HfZr2PtAu2Al3 in Amm2, -1.5% biaxial strain in the (001) plane | PBEsol | reflectance (589 nm) 51.24 % | index of refraction at 589 nm 3.352 | extinction coefficient at 589 nm 2.926 | index of refraction at 193 nm 1.763 | extinction coefficient at 193 nm 2.135
Ni$_3$Pd$_2$Al in #12, using the Ni$_3$Cu$_2$Al cell parameters | HSE06 | calculated E$_g$ 0.00 eV
RhAl$_3$ in #194 | SCAN (remark: doubtful: it includes the strain energy of another functional's geometry) | E$_f$ -0.78 eV/atom
NiAuAgIn2 in P3m1, -2% uniaxial strain along [11-20] | r²SCAN | mean atomic volume 19.0 A^3/atom
FePtSe$_4$ in #14, using the FeNiSe$_4$ cell parameters | PET-OMat-S (machine-learned potential) | bulk modulus B$_0$ 158 GPa
C$_{18}$H$_8$N$_4$O$_2$ in #14 | HSE06+D3(BJ) (remark: doubtful: the cell isn't fully relaxed) | mean atomic volume 9.9 A^3/atom; vs experiment: volume 10.16 Å³/atom (296 K, diffraction)
AlBN$_2$ in #156, -0.75% (0001) biaxial strain | GW (G0W0@PBE) | calculated E$_g$ (direct) 6.728 eV
Cd3Zn2S3Te2 in I-4m2 | LDA | calculated E$_g$ 0.42 eV